Simulation summary

## beta-O (space group R-3m)
LDA results
largest atomic spin magnetic moment: 0.625 μB

## VTe2 (space group Pa-3, cubic)
LDA results
largest atomic spin magnetic moment: 2.222 μB
energy relative to the 1T phase: 155.2 meV per atom
Hill shear modulus: 42.98 GPa
Hill-averaged Young's modulus: 108.3 GPa
Poisson's ratio (Voigt–Reuss–Hill average): 0.260
aggregate compressional wave velocity VP: 4.345 km s⁻¹

## CoCu3 (space group Pm-3m, cubic), spins parallel
WC results
largest atomic spin magnetic moment: 1.306 μB

## Cd2In3MnS8 (space group R-3m, rhombohedral)
HSE06 results
largest atomic spin magnetic moment: 4.184 μB

## TiMoReS6 (space group P3m1, trigonal)
HISS results
largest atomic spin magnetic moment: 0.636 μB

## BaCuNiF6 (space group C2, monoclinic)
PBEsol results
largest atomic spin magnetic moment: 1.751 μB

## CsK2NiF6 (space group P-1, triclinic)
PBE+U results
largest atomic spin magnetic moment: 1.010 μB

## GaFeTa2O8 (space group Cm, monoclinic)
HSE06 results
largest atomic spin magnetic moment: 4.245 μB

## RbCaVI2Cl4 (space group C2), spins alternating (001) planes
HSE06 results
largest atomic spin magnetic moment: 1.907 μB

## MgVO3 (space group Cmcm, orthorhombic), -3% biaxial strain in the (010) plane, other dimensions held
r2SCAN results
largest atomic spin magnetic moment: 1.015 μB
median ħω of optical transitions: 7.597 eV
E_strained − E_unstrained: 24.21 meV per atom
mean in-plane stress σ∥ (positive = tensile): -9.572 GPa

## K2FeF5 (space group P4/mmm, tetragonal)
r2SCAN results
largest atomic spin magnetic moment: 4.212 μB
observed: K2FeF5 (Pna21): ordered moment 3 μB (for Fe, neutron diffraction)

## Pr2Zr2O5S2 (space group I4/mmm, tetragonal)
r2SCAN results
remark: doubtful: the cell isn't fully relaxed
largest atomic spin magnetic moment: 1.857 μB

## Na3PuO4 (space group Fmmm, orthorhombic)
PBE0 results
largest atomic spin magnetic moment: 2.731 μB

## FeGe2F6 (space group P-1, triclinic)
rev-vdW-DF2 results
largest atomic spin magnetic moment: 3.646 μB

## BaOsF6 (space group R-3m, rhombohedral), at 10 GPa
B3LYP results
largest atomic spin magnetic moment: 1.018 μB

## GdAgSe2 (space group I41md)
r2SCAN results
largest atomic spin magnetic moment: 6.754 μB

## W2VSnS8 (space group Imm2, orthorhombic)
HSE12s results
largest atomic spin magnetic moment: 1.651 μB

## OsS2Br12 (space group C2/m), at 1.5 GPa
MS0 results
largest atomic spin magnetic moment: 1.394 μB

## RbFeGaF6 (space group P312, trigonal), +3.6% shear strain between [0001] and [1-100]
HSE06 results
largest atomic spin magnetic moment: 3.635 μB
shear stress: 0.427 GPa

## Hf2TiCrN4 (space group Pmm2, orthorhombic)
HSE06 results
largest atomic spin magnetic moment: 2.997 μB

## CoAg7 (space group I4/mmm, tetragonal)
PBEsol results
largest atomic spin magnetic moment: 1.682 μB

## Ti7In4 (space group R-3m), +1% uniaxial strain along [0001]
LDA results
remark: doubtful
largest atomic spin magnetic moment: 0.002 μB

## Ba3IrO6 (space group C2/m, monoclinic), +1.2% biaxial strain in the (010) plane
mBEEF results
largest atomic spin magnetic moment: 1.582 μB

## RhCuF6 (space group Cm, monoclinic)
HSE06 results
largest atomic spin magnetic moment: 1.183 μB

## MnAg2Sn (space group Fm-3m)
PBEsol results
largest atomic spin magnetic moment: 3.874 μB

## CaMn2O5 (space group Pmmn, orthorhombic), +3% uniaxial strain along [001], other dimensions held
r2SCAN results
largest atomic spin magnetic moment: 2.693 μB
uniaxial tensile stress (negative in compression): 2.421 GPa

## CrWN2 (space group Cm, monoclinic), -2.25% biaxial strain in the (001) plane
HSE06 results
largest atomic spin magnetic moment: 3.090 μB

## RbLi2CrO4 (space group I-42m), spins alternating (001) planes
LDA+U results
largest atomic spin magnetic moment: 1.015 μB

## Sr2IrO4 (space group P4/mmm), -3% biaxial strain in the (100) plane, other dimensions held
PBEsol results
largest atomic spin magnetic moment: 0.000 μB
E_strained − E_unstrained: 48.01 meV per atom
mean in-plane stress σ∥ (positive = tensile): -6.606 GPa
observed: unstrained Sr2IrO4 (single-layer Ruddlesden-Popper, tetragonal, I41/acd): ordered moment 0.29 μB (for Ir, neutron powder diffraction)

## Na2MnSnSe4 (space group I-4, tetragonal)
TASK results
largest atomic spin magnetic moment: 4.465 μB
median ħω of optical transitions: 6.506 eV

## MnSnCl6 (space group P312)
N12-SX results
remark: not the ground state
largest atomic spin magnetic moment: 4.440 μB

## cubic SrFeO3, spins parallel
PBEsol results
largest atomic spin magnetic moment: 2.665 μB
density of states N(E) averaged over approximately EF ± 0.4 eV: 0.250 states/eV per atom
spin polarisation in the vicinity of the Fermi level: -35.52 %
observed: SrFeO3 (cubic perovskite, Pm-3m): ordered moment 2.7 μB (for Fe, 77 K, stoichiometric, helical order)